First-principles data

compound, space group, case, theory, remark, result, lab value
In3Al2AsSb4, R3m, +1% biaxial strain in the (10-10) plane, SevenNet-0 (machine-learned potential), without LO-TO splitting, top zone-centre optical mode 295 cm^-1, -
hexagonal MoCdN₂, P6₃mc, constrained to the ZnMoN₂ lattice, r2SCAN meta-GGA, -, computed band gap 0.00 eV, -
monoclinic Ca₂P₂O₇ (dicalcium diphosphate), C2/m, -, r2SCAN meta-GGA, -, frequency of the lowest Γ-point optical mode (negative values denote imaginary frequencies) 90.65 cm^-1, -
monoclinic ZrS₃ (zirconium trisulphide), P2₁/m, (001)-plane biaxial strain: -1.2%, r2SCAN+D3(BJ), -, lattice parameter along the a axis 5.072 Å; lattice constant b 3.589 Å; cell length c 9.043 Å; mass per unit volume 3.810 g/cc; mean nearest-neighbour distance 2.329 Å; d_min(Zr–first shell) 2.599 Å, "ZrS3 (P21/m): a = 5.124, b = 3.624, c = 8.98 Å (diffraction, on the paper's own axes); unstrained ZrS3 (monoclinic, P21/m): density 3.66 g/cm³ (298 K)"